Simulation summary

Task: estimate the r2SCAN result for tetragonal CuInO₂ in #99 (in the CuGaO₂ lattice).
Answer: density of states within about 0.2 eV of the Fermi level 0.317 states/eV per atom and mean Fermi velocity 5.381 10⁵ m/s

Task: estimate the PBEsol result for trigonal PtNiTe₂ in #164.
Answer: density of states within about 0.2 eV of the Fermi level 0.647 states/eV per atom

Task: estimate the r2SCAN result for rhombohedral PdIr in #166 (+1.2% biaxial strain parallel to (0001)) (remark: doubtful: the average over energy may be far from the value at the Fermi level itself, and can even change the other way).
Answer: density of states within about 0.2 eV of the Fermi level 1.176 states/eV per atom

Task: estimate the PBE result for β-FeB in Pnma.
Answer: density of states within about 0.2 eV of the Fermi level 0.785 states/eV per atom, spin polarisation near the Fermi level -73.24 % and largest spin moment on one atom 1.192 μB
In experiments on FeB (Pnma), the ordered moment is 1.1 μB (for Fe, 4 K, magnetisation).